DD-RSH-CAM with spin-orbit coupling predicts that monoclinic Be4 Hg1 I10 (space group C2/m) has a calculated smallest vertical gap relative to the band gap Eg, both from DD-RSH-CAM of 0.31 eV. r2SCAN with the gap of HSE06, with independent particles gives AgGaSi2As4 (space group I-4) an optical constant k of the film at 365 nm of 1.88 and an index of refraction of the film at 365 nm of 3.71. r2SCAN predicts that Ti5Al2C3 (space group R-3m) has a density of 4.16 g/cm^3, a decomposition energy ΔEd (compound minus competing phases) of 0 meV/atom, an energy of cohesion of 6.19 eV/atom and a N(EF) of 0.31 per eV per atom. PBEsol predicts that cubic Cd1 Cs2 F6 Hg1 (space group Fm-3m) has a net magnetization of 0.00 μB/atom. r2SCAN gives tetragonal C5 Ge1 Si4 (space group I-4) an enthalpy of formation of -0.17 eV/atom. TASK predicts that MgGe2B12 (space group Pnma) has a TASK-calculated energy separation between the lowest direct gap and the fundamental gap of 0.11 eV. In experiments on MgAuSn (F-43m), the volume is 21.95 Å³/atom (diffraction). r2SCAN gives half-Heusler MgAuSn (space group F-43m) an average volume per atom of 22.2 Å³ per atom. r2SCAN gives AlTa3O6 (space group P63/mcm) a net magnetization of 0.00 μB/atom. Boltzmann equation in r2SCAN+rVV10 gives CuTeSeBr (space group P21/c) (temperature: 300) a κl,avg (300 K, phonon BTE, r2SCAN) of 1.10 W/mK, a smallest principal value of the lattice thermal conductivity tensor at room temperature from the Boltzmann transport equation with r²SCAN of 0.59 W/mK, a r2SCAN Boltzmann-transport lattice thermal conductivity anisotropy (highest/lowest direction) at room temperature of 2.70, a mean relative spectral width of the phonon modes at room temperature from Boltzmann transport theory at the r²SCAN level of 2.71 % and a fractional contribution of intermode tunnelling to κph at room temperature from the phonon Boltzmann equation in r2SCAN of 7.36 %. r2SCAN gives orthorhombic Be2 Co1 Ni1 (100) (space group Pmc21) a surface formation energy of 2.43 J/m^2. r2SCAN predicts that HfTa2Cu (space group P4/nmm) has a calculated bandgap of 0.00 eV. PBE0 predicts that cubic Ga1 Nb1 O6 Sr2 (space group Fm-3m) has an enthalpy of formation of -2.81 eV/atom.